cubic Ba2 Hf1 O6 Zr1 (space group Fm-3m)
functional: SevenNet-0 (machine-learned potential)
V/N: 15.1 Å³ per atom

monoclinic Ge1 Ni1 Pd1 Si1 (space group Pm), at 6 GPa
functional: DFT (PBEsol)
V/N: 13.4 Å³ per atom

cubic germanium(II) telluride (space group Fm-3m)
functional: DFT (PBEsol)
V/N: 25.6 Å³ per atom
measured: volume = 27.16 Å³/atom (diffraction)

trigonal copper thiogallate (space group P3m1), -2% (0001) biaxial strain
functional: PET-OMat-S (machine-learned potential)
V/N: 18.8 Å³ per atom
measured: unstrained CuGaS2 (I-42d): volume = 18.72 Å³/atom (diffraction)

tetragonal Ag1 Cu1 Ni4 Sn2 (space group P4/mmm)
functional: DFT (PBE)
V/N: 14.2 Å³ per atom

rhombohedral Ge1 Mg2 O6 Si1 (space group R3)
functional: DFT (PBEsol)
V/N: 9.3 Å³ per atom

monoclinic Al1 As2 In5 Sb4 (space group Cm)
functional: DFT (PBEsol)
V/N: 31.4 Å³ per atom

orthorhombic Ge4 Pb3 Sn1 (space group Pmm2)
functional: DFT (PBE)
V/N: 32.8 Å³ per atom

rhombohedral aluminum(III) oxide (space group R-3)
functional: rigid-ion Morse (force field)
V/N: 8.6 Å³ per atom
measured: Al2O3 (R-3c): volume = 8.49 Å³/atom (diffraction)

hexagonal Ge2Bi2Te5 (space group P-3m1), -1.5% (0001) biaxial strain
functional: DFT (LDA)
V/N: 28.7 Å³ per atom

CuInC2O6 (space group R-3), at 4.5 GPa
functional: DFT (r2SCAN)
V/N: 10.0 Å³ per atom

rock-salt AgCl (space group Fm-3m), -1.6% uniaxial strain along [001]
functional: MACE-MPA-0 (machine-learned potential)
V/N: 22.3 Å³ per atom
measured: unstrained AgCl (Fm-3m): volume = 21.33 Å³/atom (diffraction)

trigonal N3 Nb1 Ti2 (space group P-3m1), uniaxially strained by -1.5% along [0001]
functional: BLYP
V/N: 10.3 Å³ per atom

delafossite AgTaN2
functional: PET-OMat-S (machine-learned potential)
V/N: 13.7 Å³ per atom

monoclinic Al1 Ga4 In1 P6 (space group Cm), +0.5% (100) biaxial strain
functional: PET-OMAD-S (machine-learned potential)
V/N: 21.1 Å³ per atom

tetragonal C1 Hf2 N1 (space group P4/mmm)
functional: DFT (r2SCAN)
V/N: 12.0 Å³ per atom